Calculated properties

According to PET-OMat-S (machine-learned potential), monoclinic Pd<sub>2</sub>Te<sub>2</sub>SeS (Pm) (remark: without LO-TO splitting) has a top zone-centre optical mode of 232 cm⁻¹. According to PET-OMAD-S (machine-learned potential), rhombohedral RbN<sub>3</sub> (R-3m) (remark: without LO-TO splitting) has a top zone-centre optical mode of 2126 cm⁻¹. Measurements on RbN3 (I4/mcm) find a highest zone-centre phonon of 2008 cm⁻¹ (infrared). At the PET-MAD-S 1.6 (machine-learned potential) level, Cs3KRb2Au3I3 (Cm) (remark: without LO-TO splitting) shows a top zone-centre optical mode of 98 cm⁻¹. According to r2SCAN, L10 NiFe ((110)-plane biaxial strain: +1.5%, cell clamped out of plane) (remark: without LO-TO splitting) has a top zone-centre optical mode of 287 cm⁻¹. According to rev-vdW-DF2, HgTe (F-43m) (+1% uniaxial strain along [111]) (remark: without LO-TO splitting) has a top zone-centre optical mode of 103 cm⁻¹. In experiments on HgTe (zinc blende, F-43m), the highest zone-centre phonon is 116 cm⁻¹ (film, 1.5 K, resonant Raman scattering). According to GFN1-xTB (tight binding), rhombohedral Bi2Te3 (R-3m) (-2.4% uniaxial strain along [1-100]) (remark: without LO-TO splitting) has a top zone-centre optical mode of 178 cm⁻¹. In experiments on unstrained Bi2Te3 (tetradymite, R-3m), the highest zone-centre phonon is 134 cm⁻¹ (Raman spectroscopy). At the r2SCAN level, orthorhombic BiPO<sub>4</sub> (Cmcm) (at 8 gigapascals) (remark: without LO-TO splitting) shows a top zone-centre optical mode of 1093 cm⁻¹. Measurements on BiPO4 (P21/c) at ambient pressure find a highest zone-centre phonon of 1076 cm⁻¹ (FTIR of powder). At the r2SCAN level, rhombohedral Ca<sub>2</sub>Ag<sub>3</sub>Au (R-3m) (remark: without LO-TO splitting) shows a top zone-centre optical mode of 193 cm⁻¹. At the PBEsol level, Zr3AlC (Pm-3m) (remark: without LO-TO splitting) shows a top zone-centre optical mode of 609 cm⁻¹. At the PBEsol level, alpha-Ga<sub>4</sub>GeO<sub>8</sub> (remark: without LO-TO splitting) shows a top zone-centre optical mode of 788 cm⁻¹. According to HISS, tetragonal CaCoSn (P4/nmm) (remark: without LO-TO splitting) has a top zone-centre optical mode of 198 cm⁻¹. According to PBEsol, rhombohedral TlPbTeBr (R3m) (lattice fixed to that of TlPbTeCl) (remark: without LO-TO splitting) has a top zone-centre optical mode of 120 cm⁻¹.